DFT results

crystal & symmetry & system & method & result & experiment \\
\hline
trigonal In7GaTe3Se5 & P3m1 & at 1.5 GPa & HSE06+D3 & lattice parameter a 4.052 Å; lattice parameter c 33.56 Å; calculated density 5.744 g/cm³; mean NN distance 2.672 Å; shortest Ga nearest-neighbour distance 2.550 Å; distance from Ga to its farthest first-shell neighbor 2.611 Å & - \\
TlGaO2 & Ima2 & - & HSE06 & lattice parameter a 5.810 Å; lattice parameter b 8.083 Å; lattice parameter c 5.423 Å; calculated density 7.983 g/cm³; mean NN distance 2.041 Å & - \\
Au2InGa2 & P63/mmc & +1% uniaxial strain along [0001] & r2SCAN & lattice parameter a 4.204 Å; lattice parameter c 13.21 Å; calculated density 10.64 g/cm³; mean NN distance 2.669 Å; shortest Au nearest-neighbour distance 2.624 Å; distance from Au to its farthest first-shell neighbor 2.971 Å & unstrained Au2InGa2 (P63/mmc): a = 4.205, c = 12.967 Å (powder X-ray diffraction) \\
VNiSi & Pnma & -3% biaxial strain in the (010) plane & r2SCAN & lattice parameter a 5.796 Å; lattice parameter b 3.622 Å; lattice parameter c 6.679 Å; calculated density 6.524 g/cm³; mean NN distance 2.301 Å; shortest Si nearest-neighbour distance 2.226 Å & VNiSi (Pnma): a = 5.956 Å (powder, Guinier X-ray diffraction, on the paper's own axes) \\
cubic Ir7Hg & Fm-3m & - & r2SCAN & lattice parameter a 7.820 Å; calculated density 21.48 g/cm³; mean NN distance 2.765 Å; shortest Hg nearest-neighbour distance 2.765 Å; distance from Hg to its farthest first-shell neighbor 2.765 Å & - \\
AsS & C2/c & - & rev-vdW-DF2 & lattice parameter a 10.07 Å; lattice parameter b 8.738 Å; lattice parameter c 9.283 Å; calculated density 3.576 g/cm³; mean NN distance 2.275 Å; angle β between the conventional lattice vectors a and c 103.4 deg & a = 9.962, b = 9.313, c = 8.871 Å (beta (high-temperature polymorph), monoclinic C2/c, single crystal, single-crystal X-ray diffraction, on the paper's own axes); AsS (α, P21/c): density 3.506 g/cm³ (292 K) \\
D023 MnPd3 & I4/mmm & -4.5% biaxial strain in the (001) plane & r2SCAN & lattice parameter a 3.741 Å; lattice parameter c 16.55 Å; calculated density 10.73 g/cm³; mean NN distance 2.645 Å; shortest Mn nearest-neighbour distance 2.646 Å; distance from Mn to its farthest first-shell neighbor 2.808 Å & unstrained MnPd3 (I4/mmm): a = 3.913, c = 15.496 Å (diffraction) \\
rhombohedral SnPbSi4CGe5 & R3 & +2.4% biaxial strain in the (0001) plane & r2SCAN & lattice parameter a 6.899 Å; lattice parameter c 19.44 Å; calculated density 5.056 g/cm³; mean NN distance 2.290 Å; shortest Sn nearest-neighbour distance 2.356 Å; distance from Sn to its farthest first-shell neighbor 2.605 Å & - \\